[DFT-PBE] rhombohedral PtKCsCl3Br3 in R3m: cell volume per atom = 33.3 Å3/atom
[MACE-MPA-0 (machine-learned potential)] hexagonal SnC in P63mc: cell volume per atom = 16.2 Å3/atom
[PET-OMAD-S+D3(BJ) (machine-learned potential)] rhombohedral MgGeN2 in R3m: softest optical mode frequency at q = 0 (negative if unstable) = 134.8 1/cm
[optB88-vdW] trigonal NbSnS2Se2 in P3m1 (remark: without LO-TO splitting): highest phonon wavenumber at q = 0 (without LO–TO splitting) = 328 1/cm
[SevenNet-l3i5 (machine-learned potential)] Mg4GeSiO8 in P3m1: elastic modulus C44 = 64.58 GPa
[DFT-r2SCAN] Cs2WI6 in Fm-3m: softest optical mode frequency at q = 0 (negative if unstable) = 26.67 1/cm
[DFT-PBEsol] cubic ZrO2 in Fm-3m: static k value = 40.6 [experiment: static permittivity 27.2 (cubic)]
[DFT (LDA)] tetragonal FeMnTi2 in P4/mmm, under biaxial strain of +2.25% in the (001) plane, other dimensions fixed: calculated Eg = 0.00 eV
[DFT-r2SCAN] β-tin-type InSb, under biaxial strain of +1% in the (001) plane: DOS near EF (about ±0.2 eV) = 0.392 states/eV per atom, ⟨vF⟩ = 12.57 10⁵ m/s, strain-induced change in total energy = 1.687 meV/atom, mean in-plane normal stress in the tension-positive convention = 0.926 GPa
[PET-OMat-S (machine-learned potential)] Sc3GaAl2N6 in P3m1: cell volume per atom = 12.8 Å3/atom
[MACE-MPA-0 (machine-learned potential)] tetragonal ordered CsBr0.5I0.5 in P4/mmm (remark: without LO-TO splitting): highest phonon wavenumber at q = 0 (without LO–TO splitting) = 83 1/cm
[DFT-r2SCAN] 1T-PdTe2, under biaxial strain of -2% in the (0001) plane: DOS near EF (about ±0.2 eV) = 0.464 states/eV per atom, strain-induced change in total energy = 8.070 meV/atom, mean in-plane normal stress in the tension-positive convention = -2.622 GPa
[DFT (LDA)] hexagonal Al2CuAg in P-6m2: softest optical mode frequency at q = 0 (negative if unstable) = 76.62 1/cm
[SevenNet-0 (machine-learned potential)] orthorhombic CuAgNa2O4 in Amm2: softest optical mode frequency at q = 0 (negative if unstable) = 79.04 1/cm
[DFT-PBE] Sc3InN4 in Cmmm, -2% uniaxial strain along [001]: longest In bond length in the first coordination shell = 2.374 Å, avg. transverse strain εT = 0.432 %
[DFT-PBE] rock-salt HfN: cell volume per atom = 11.7 Å3/atom [experiment: volume 11.53 Å³/atom (diffraction)]
[SevenNet-l3i5 (machine-learned potential)] cubic InPr3C in Pm-3m: E_form = -0.33 eV atom⁻¹
[GFN1-xTB (tight binding)] orthorhombic ordered AlP0.4As0.4Sb0.2 in Imm2 (remark: without LO-TO splitting): highest phonon wavenumber at q = 0 (without LO–TO splitting) = 418 1/cm
[DFT-r2SCAN] tetragonal Ni3Pt3FePd in P-4m2: magnetic moment per atom = 0.87 μB/atom
[DFT-PBE] tetragonal Ca2SrF6 in I4/mmm: elastic modulus C33 = 142.2 GPa, elastic modulus C44 = 26.32 GPa, Poisson's ratio νH in the Hill approximation = 0.296, polycrystalline longitudinal elastic wave velocity vl = 5.816 km/s, transverse elastic wave velocity in the polycrystal = 3.131 km/s, Debye temperature ΘD from the average sound velocity = 423.2 K
[DFT-r2SCAN] TaSnTiS6, two-dimensional structure, biaxial in-plane strain ε = +2.4%: mean nearest-neighbour distance = 2.427 Å, vertical height h between the lowest and highest atoms = 2.744 Å, shortest center-to-vertex distance in the Ti coordination polyhedron = 2.411 Å, longest Ti bond length in the first coordination shell = 2.559 Å
[DFT-PBEsol] tetragonal TaScBa2O6 in P4/mmm, 33% unlike-species pairs, P4/mmm ordering: energy difference ΔE with respect to the Pmm2 ordered configuration = 0.062 meV/atom
[DFT-PBEsol] LuScTa2O8 in P2, -0.75% biaxial strain in the (001) plane: calculated smallest direct gap = 4.175 eV
[DFT (LDA)] Y6AlGaN8 in C2/m: hole effective mass mh* harmonically averaged over directions = 0.449 m₀
[DFT-PBE] monoclinic SnGaAlCd3O8 in Cm, under biaxial strain of +1% in the (010) plane: cell volume per atom = 13.2 Å3/atom
[HSE06@PBE] orthorhombic NbLa3O7 in Cmmm: calculated Eg = 4.72 eV [experiment: NbLa3O7 (phase not stated): band gap 3.9 eV (powder)]
[DFT-PBE] orthorhombic CSi4 in Imma: density = 2.592 g/cm3, mean nearest-neighbour distance = 2.129 Å, lattice parameter a = 3.539 Å, unit-cell parameter b = 3.542 Å, unit cell dimension c = 25.42 Å, avg. NN distance at the C site (4 neighbors) = 2.027 Å
[r2SCAN+D3(BJ)] alpha-BeCl2 in Ibam, +3.6% biaxial strain in the (001) plane, other dimensions held: effective mass of electrons = 0.54 m₀
[HSEsol] Ruddlesden-Popper Zr2Ba3S7 in I4/mmm: calculated Eg = 1.19 eV [experiment: Zr2Ba3S7 (P42/mnm): band gap 1.28 eV (single crystal, 295 K, photoluminescence peak)]
[DFT-PBE] orthorhombic WTaN2 in Pmm2: lattice parameter a = 2.890 Å, unit-cell parameter b = 2.912 Å, unit cell dimension c = 5.042 Å, density = 15.37 g/cm3, mean nearest-neighbour distance = 2.214 Å, shortest center-to-vertex distance in the W coordination polyhedron = 2.209 Å
[WC] ordered CdS0.5Se0.5, two-dimensional structure (remark: doubtful): electron affinity (EA) = 4.73 eV
[DFT-r2SCAN] monoclinic AlNa3P2 in C2/c, under biaxial strain of -1.5% in the (001) plane: effective mass of electrons = 0.50 m₀